First-principles data

NaTiO(BO3) (Pnma); DFT-HSE06; calculated electronic band gap 3.6 eV
lanthanum zirconate pyrochlore; DFT-HSE06; calculated electronic band gap 5.7 eV
Ca3GeN3 (R-3); DFT-HSE06; calculated electronic band gap 1.3 eV
Bi3AlSi6O18 (P3); r2SCANh; calculated electronic band gap 5.2 eV
K4ZnP2 (R-3m); DFT-HSE06; calculated electronic band gap 1.6 eV
BeCdSn2P4 (I-4); r2SCAN+rVV10; calculated electronic band gap 1.2 eV
antiperovskite Y3InC; DFT-r2SCAN; calculated electronic band gap 0.0 eV
Mn5Fe4O12 (P-1); r2SCAN+U; calculated electronic band gap 0.9 eV
BaMg2O3 (P-3m1); DFT-HSE06; calculated electronic band gap 2.8 eV
Nb5GaC2 (Immm); DFT-HSE06; calculated electronic band gap 0.0 eV
CuAu-ordered InGaSb2 (P-4m2); r2SCAN+rVV10; calculated electronic band gap 0.1 eV [lab value: Ga0.5In0.5Sb (alloy, F-43m): band gap 0.43 eV]
Cs3As5O9 (P31m); DFT-HSE06; calculated electronic band gap 4.4 eV
gallium(III) sulfide (P-3m1); DFT-HSE06; calculated electronic band gap 1.0 eV [lab value: Ga2S3 (α, monoclinic, Cc): optical gap 3.44 eV]
AgBO2 (Cc); DFT-HSE06; calculated electronic band gap 2.8 eV
ordered Mg0.5Hg0.25Cd0.25S (I-42m); G0W0 with spin-orbit coupling; calculated electronic band gap 3.1 eV
rutile tin dioxide (P42/mnm); DFT-HSE06; calculated electronic band gap 2.8 eV [lab value: band gap 3.7 eV (n-type)]
SrIr2P2 (P3221); DFT-HSE06; calculated electronic band gap 0.6 eV
KNdTe2 (R-3m); DFT-HSE06 (remark: 4f levels left out); calculated electronic band gap 1.9 eV
titanyl sulfate (C2/c); an optimally tuned hybrid; calculated electronic band gap 4.9 eV
Ag24Mg7ScF48 (P-1); DFT-HSE06; calculated electronic band gap 0.0 eV
Sr7Mg16MnP16 (Cm); r2SCANh; calculated electronic band gap 2.2 eV
KCuTiTe3 (Cmcm); DFT-HSE06; calculated electronic band gap 0.0 eV
Ag2ZrF7 (P21/c); DFT-HSE06; calculated electronic band gap 0.6 eV
VNi12Ge3 (P4/mmm); r2SCAN+rVV10; calculated electronic band gap 0.0 eV
ScMoO4 (P-1); PBE0; calculated electronic band gap 2.8 eV
CoAu2O5 (C2); DFT-r2SCAN; calculated electronic band gap 0.3 eV
TiIn7Ga8Sb16 (I-42m); DFT-HSE06; calculated electronic band gap 0.8 eV
alpha-zinc phosphate (C2/c); DFT-HSE06; calculated electronic band gap 5.6 eV
KSnAs (P63mc); HSE06+D3; calculated electronic band gap 1.2 eV [lab value: band gap 0.65 eV (powder, diffuse reflectance)]
Ca2Ga2Se5 (P-3m1); DFT-HSE06; calculated electronic band gap 0.9 eV
potassium bismuth sulfide (R-3m); DFT-HSE06; calculated electronic band gap 2.1 eV [lab value: band gap 1.55 eV (powder, diffuse reflectance)]
CsLa2I7 (Cmmm); DFT-HSE06; calculated electronic band gap 2.9 eV